First-principles data

PET-OMAD-S (machine-learned potential) predicts that Tl6VNbO8 (space group Amm2) (under biaxial strain of +1.6% in the (001) plane) has a volume per atom of 19.8 Å3/atom.
PBE+U gives Mn2GeO5 (space group Cmc21) a volume per atom of 10.9 Å3/atom.
PET-OMat-S (machine-learned potential) predicts that In4PAs2Sb (space group Pmm2) has a volume per atom of 30.4 Å3/atom.
PET-OMat-S (machine-learned potential) gives GaAl3B2As6 (space group Cm) (under biaxial strain of -1% in the (001) plane) a volume per atom of 19.8 Å3/atom.
PET-OMat-S (machine-learned potential) gives Rh2CdSn (space group Fm-3m) a volume per atom of 16.9 Å3/atom.
DFT (PBE) gives SnSi3 (space group R3) a volume per atom of 23.8 Å3/atom.
PET-OMat-S (machine-learned potential) gives Cu2SiP2Cl2 (space group Fmm2) a volume per atom of 23.3 Å3/atom.
PET-OMat-S (machine-learned potential) predicts that Mg2CdZnO4 (space group P4/mmm) (-1% uniaxial strain along [110]) has a volume per atom of 11.0 Å3/atom.
rev-vdW-DF2 gives Bi2O2Te (space group R3m) (at a pressure of 8 GPa) a volume per atom of 19.1 Å3/atom.
As measured, Pt (Fm-3m) has a volume of 15.08 Å³/atom (diffraction). WC predicts that Pt has a volume per atom of 15.1 Å3/atom.
MACE-MPA-0 (machine-learned potential) predicts that Sn3ZnO4 (space group Cmmm) has a volume per atom of 15.1 Å3/atom.
DFT (PBE) predicts that Co4Pd (space group Immm) has a volume per atom of 11.9 Å3/atom.
SevenNet-l3i5+D3(BJ) (machine-learned potential) predicts that LaYTa2O8 (space group P2) (-0.8% uniaxial strain along [001]) has a volume per atom of 13.1 Å3/atom.
DFT (PBE) predicts that Co2PdPtCu4 (space group P4mm) (at a pressure of 15 GPa) has a volume per atom of 11.8 Å3/atom.
GFN1-xTB (tight binding) predicts that ZnGa6SiN8 (space group Pm) (at 3 GPa) has a volume per atom of 12.4 Å3/atom.
PET-OMat-S (machine-learned potential) gives Ta2WGe3 (space group Cmcm) a volume per atom of 17.5 Å3/atom.